Experimentally, SnPt3 (Pm-3m) has a formation enthalpy of -200 kJ/mol (give or take 0.022, at 298 K, by direct calorimetry).
Q: What does PBE give for SnPt$_3$ (I4/mmm, tetragonal)?
A: The formation enthalpy is -0.28 eV per atom.